AgYSTe (space group Pmm2, orthorhombic), (001)-plane biaxial strain: -1% | PBE0@PBE | calculated smallest direct gap 1.974 eV
AlInMgO$_4$ (space group R3m, rhombohedral) | DFT-PBEsol | calculated smallest direct gap 2.834 eV
ScYN$_2$ (space group P4/mmm, tetragonal), uniaxial ε_[100] = -4.5%, ε$_⊥$ = 0 | PET-OMat-S (machine-learned potential) (remark: without LO-TO splitting) | top optical phonon 518 cm-1
VWSe$_2$Te$_2$ (space group P$\bar{6}$m2, hexagonal) | rev-vdW-DF2 | net moment 0.1 μB/atom
AgLiB$_2$C$_2$ (space group P$\bar{3}$m1, trigonal) | vdW-DF-cx (remark: doubtful: it includes the strain energy of another functional's geometry) | energy of formation 0.0 eV/atom
LaZn (space group Pm-3m) | DFT-PBEsol | energy of formation -0.3 eV/atom; vs experiment: formation enthalpy = -60 kJ/mol (give or take 0.053, at 298 K, by solution calorimetry in tin)
V$_2$Ti$_2$HfN$_5$ (space group R$\bar{3}$m, rhombohedral), -1.6% strain applied along the [0001] axis | DFT (LDA) | density of states within about 0.2 eV of the Fermi level 0.504 states/eV per atom
SC16 GaAs | PET-OMAD-S (machine-learned potential) | energy of formation -0.2 eV/atom; vs experiment: GaAs (F-43m): formation enthalpy = -17.7 kcal/mol (298 K)
SiGe$_7$ (space group Amm2, orthorhombic), +2% strain applied along the [010] axis | DFT (LDA) (remark: without LO-TO splitting) | top optical phonon 378 cm-1
FeNi$_3$ (space group R$\bar{3}$m, rhombohedral), +2% strain applied along the [11$\bar{2}$0] axis | MACE-MPA-0 (machine-learned potential) | volume 11 Å³/atom; vs experiment: unstrained FeNi3 (Pm-3m): volume = 11.14 Å³/atom (diffraction)
MoCrTi$_4$N$_6$ (space group C2/m, monoclinic), +2.4% strain applied along the [100] axis | CHGNet 0.3.0 (machine-learned potential) | energy relative to the unstrained cell 1.848 meV/atom | uniaxial stress, positive in tension 2.600 GPa
cubic perovskite SnPbO$_3$ | PET-OMat-S (machine-learned potential) | volume 14 Å³/atom; vs experiment: SnPbO3 (Fd-3m): volume = 15.39 Å³/atom (diffraction)
TiTe$_2$, ultrathin sheet | DFT (LDA) | density of states within about 0.2 eV of the Fermi level 0.496 states/eV per atom
Ga$_3$As$_2$Sb (space group I$\bar{4}$m2, tetragonal) | DFT-PBEsol (remark: doubtful) | shear modulus (Hill average) 35.13 GPa | Young's modulus (Hill average) 87.94 GPa | elastic constant C11 111.9 GPa | elastic constant C12 25.51 GPa | elastic constant C13 41.07 GPa | elastic constant C33 92.22 GPa
Al2SeS (space group Pmn21) | DFT-PBE | density 2.679 g/cm³ | mean distance to the nearest neighbour 2.358 Å | lattice constant a 3.752 Å | lattice constant b 5.814 Å | lattice constant c 9.375 Å | mean distance from the Al site to its 4 nearest neighbours 2.443 Å
BaB$_6$ (space group Pm$\bar{3}$m, cubic) | DFT-PBEsol | energy of formation -0.4 eV/atom; vs experiment: formation enthalpy = -79.6 kcal/mol (298 K)
CdY$_2$Se$_4$ (space group P3m1, trigonal) | DFT (LDA) (remark: without LO-TO splitting) | top optical phonon 323 cm-1
ReMoTe$_4$ (space group P$\bar{6}$m2, hexagonal) | DFT-PBE | net moment 0.1 μB/atom
Ga2Te3 (space group Cc) | DFT-PBE | mean distance from the Te site to its first shell of neighbours 2.678 Å
Pb$_2$TiS$_4$Se$_2$ (space group P$\bar{3}$m1, trigonal) | HSEsol | calculated band gap 0.0 eV
CuRhTi$_2$ (space group P4/mmm, tetragonal) | MACE-MPA-0 (machine-learned potential) | elastic constant C44 64.21 GPa | Poisson's ratio (Hill average) 0.416
MoWS$_4$, ultrathin sheet, uniaxial strain ε$_{yy}$ = +2%, y in-plane and ⊥ shortest lattice vector | HSE06@PBE | ionization energy 6.0 eV
PdIn (space group Pm-3m), at 7.5 GPa | DFT-PBEsol | volume 16 Å³/atom
Sn$_3$InCoEu (space group Cmmm, orthorhombic) | PBE+U | net moment 1.2 μB/atom
TiO2 (space group P3121), +0.5% uniaxial strain along [0001] | PET-MAD-S 1.6+D3(BJ) (machine-learned potential) | volume 20 Å³/atom; vs experiment: unstrained TiO2 (P42/mnm): volume = 10.39 Å³/atom (300 K, diffraction)
Ni$_2$PdPtSi$_4$ (space group Pm, monoclinic), (100)-plane biaxial strain: -1% | DFT-PBE | volume 14 Å³/atom
PbHgOs$_4$ (space group P$\bar{6}$m2, hexagonal) | MACE-MPA-0 (machine-learned potential) | volume 17 Å³/atom
HAsSe3 (space group R-3), on the lattice of HAsS3 | DFT (r2SCAN) | density of states within about 0.2 eV of the Fermi level 0.391 states/eV per atom
VTiHfN$_3$ (space group I4mm, tetragonal) | DFT-PBEsol | energy of formation -1.6 eV/atom
LiNa$_7$B$_4$O$_{10}$ (space group P1, triclinic), (001)-plane biaxial strain: -2% | DFT-PBEsol | calculated band gap 3.6 eV
ZnMgO$_2$ (space group R$\bar{3}$m, rhombohedral), (0001)-plane biaxial strain: +2% | revPBE+D3(BJ) (remark: doubtful) | mean in-plane stress, positive in tension 6.425 GPa
Ti6AlSiC4 (space group P-6m2), +3% biaxial strain in the (0001) plane, other dimensions held | r2SCAN+D3(BJ)-ATM | energy relative to the unstrained cell 30.39 meV/atom | mean in-plane stress, positive in tension 12.52 GPa